DFT results

Calculations on a neutral P-on-As antisite (site 2 of 3) in monoclinic Al5GaNP2As3 in Cm, monoclinic (36-atom supercell, referenced to the pure elements) with PET-OMat-S (machine-learned potential) yield an E_f of -0.33 eV.

With DFT-PBE, we obtain for Li on the Zn site in tetragonal Mg4ZnO5 in I4/m, tetragonal (1/4 substitution) an a-axis length of 6.752 Å, a lattice constant c of 4.237 Å, an average distance from the dopant site to its 6 nearest neighbors of 2.187 Å and a per-atom volume change ΔV/V0 of -0.734 %.

Calculations on a 2D sheet of β-gallium selenide in P6_3/mmc, hexagonal (layer count 2) with HSE06@PBE yield a calculated band gap of 2.24 eV. Experiment gives GaSe (P63/mmc) a band gap of 3.0 eV (film, doped, 2 layers, 77 K, scanning tunnelling spectroscopy).

Calculations on B1 aluminum nitride with PET-MAD-S 1.6 (machine-learned potential) yield a formation energy of -1.49 eV/atom. Experiment gives AlN (hexagonal, P63mc) a formation enthalpy of -318 kJ/mol (298 K).

Calculations on a neutral Si-on-Ge antisite (site 1 of 2) in monoclinic SnGe2Si3N8 in Pm, monoclinic (42-atom supercell, referenced to the pure elements) with SevenNet-0 (machine-learned potential) yield an E_f of -2.42 eV.

With DFT-PBE, we obtain for trigonal sulfur in P3_121, trigonal an a-axis length of 5.091 Å and a lattice constant c of 4.423 Å.

Calculations on the (11-20) facet of trigonal YAlN2 in P3m1, trigonal (6.9 Å thin film) with DFT-PBEsol yield a mean nearest-neighbor separation of 1.930 Å, a slab thickness between the outermost nuclei of 5.620 Å and a minimum interatomic distance of 1.817 Å.

Calculations on a 2D sheet of monoclinic Hf2S3Se in Cm, monoclinic (layer count 1) with DFT (LDA) (remark: doubtful) yield an electron affinity of 5.44 eV.

With r2SCAN+rVV10, we obtain for a neutral Al monovacancy (site 4 of 10) in triclinic Al10Sb5PAs4 in P1, triclinic (40-atom supercell, referenced to the pure elements) (remark: doubtful: it includes the strain energy of another functional's geometry) an E_f of 3.50 eV.

Calculations on a neutral S-on-Se antisite in MoSSe in P-6m2 (24-atom cell) with PBE+D3(BJ) yield an average displacement of first-nearest-neighbor atoms away from the defect site of -0.021 Å and a largest displacement magnitude among host-lattice atoms of 0.021 Å.

Calculations on a 2D sheet of monoclinic In2GaAlSe6 in Cm, monoclinic (layer count 2) with rSCAN (remark: doubtful) yield an electron affinity of 4.24 eV.

Calculations on a sheet of PbBi2Te4 with DFT-PBEsol yield an electron effective mass of 0.09 m₀.